DFT results

BiTlF6 (bismuth thallium fluoride) (Fm-3m), under uniaxial strain of -1.2% in the [001] direction by GLLB-SC (remark: doubtful: the differences between the cells may be largely numerical noise or rounding) -> mean electron effective mass 0.50 m_e
Fe3O4 (Cmcm) by DFT (PBEsol) (remark: not the ground state; doubtful) -> volume 8.8 Å³/atom; vs experimental value: Fe3O4 (Fd-3m): volume 10.56 Å³/atom (diffraction)
La-Pd-Al compound LaPd4Al3 (C2/m) by PET-OMat-S (machine-learned potential) -> bulk modulus 102 GPa
Sr2TeI2 (R-3m) by vdW-DF-cx -> bulk modulus 20 GPa
CoSnO3 (cobalt metastannate) (R-3) by HSE06 hybrid DFT -> net magnetic moment 0.60 μB/atom
NbMn2O6 (niobium manganese oxide) (C2/m) by HSE06 hybrid DFT -> calculated band gap 0.00 eV
Li2TlAsI6 (R-3) by DFT (PBEsol) (remark: without LO-TO splitting) -> highest zone-center phonon frequency 253 cm-1
SrNiH6 (R-3m) by DFT (PBEsol) (remark: doubtful: two programs disagree under PBEsol) -> reflectance at 589 nm 28.10 %